{"formula": "SrNdGaO4(110) surface", "sg": "No. 107", "xc": "r2SCAN+rVV10", "remark": "may be polar", "surface energy [J/m2]": 2.6}
{"formula": "BiHg2I2", "sg": "No. 2", "xc": "r2SCAN+rVV10", "density [g/cm³]": 7.96, "energy above competing phases [meV/atom]": 14, "cohesive energy [eV/atom]": 1.65}
{"formula": "NiAs2O4", "sg": "P42/mbc", "xc": "r2SCAN+U", "bulk modulus [GPa]": 72}
{"formula": "Ba2W2N5", "sg": "No. 12", "xc": "r2SCAN+rVV10", "computed band gap [eV]": 0.0}
{"formula": "Bi3InTa4O16", "sg": "P1", "xc": "r²SCAN", "shear modulus [GPa]": 63, "Young's modulus [GPa]": 161}
{"formula": "K4ThO4", "sg": "No. 12", "xc": "r²SCAN", "lattice thermal conductivity in its best direction at 300 K by the Boltzmann equation in r2SCAN [W/(m K)]": 6.02}
{"formula": "P2-type NaCoO2(20-21) surface", "case": "no spin", "xc": "r2SCAN+U", "remark": "may be polar", "surface energy [J/m2]": 1.6}
{"formula": "Sc3GaC(100) surface", "sg": "No. 221", "xc": "r²SCAN", "surface energy [J/m2]": 1.6}
{"formula": "Cu3CdO4", "sg": "No. 223", "case": "temperature: 300, mass of: Cd, mass: 40.1", "xc": "Boltzmann equation in r2SCAN+U, with Cd's mass set to 40.1", "remark": "without scattering by spins", "mean lattice thermal conductivity at 300 K by the Boltzmann equation in r2SCAN+U, with one element's mass changed [W/(m K)]": 10.91, "lattice thermal conductivity in its best direction at 300 K by the Boltzmann equation in r2SCAN+U, with one element's mass changed [W/(m K)]": 10.91, "lattice thermal conductivity in its worst direction at 300 K by the Boltzmann equation in r2SCAN+U, with one element's mass changed [W/(m K)]": 10.91, "ratio of the best direction's lattice thermal conductivity to the worst's at 300 K by the Boltzmann equation in r2SCAN+U, with one element's mass changed": 1.00, "mean lattice thermal conductivity with one isotope of each element at 300 K by the Boltzmann equation in r2SCAN+U, with one element's mass changed [W/(m K)]": 11.03, "lattice thermal conductivity along a at 300 K by the Boltzmann equation in r2SCAN+U, with one element's mass changed [W/(m K)]": 10.91}
{"formula": "ScZr4Te8", "sg": "No. 12", "xc": "r²SCAN", "net moment [μB/atom]": 0.0}
{"formula": "Zr3TaN2", "sg": "No. 129", "xc": "r²SCAN", "bulk modulus [GPa]": 191}
{"formula": "MgZn3Te4", "sg": "No. 121", "xc": "HSE06", "computed band gap [eV]": 2.5, "lab value": "MgZn3Te4 (alloy, F-43m): band gap 2.4 eV (UV-vis-NIR transmittance)"}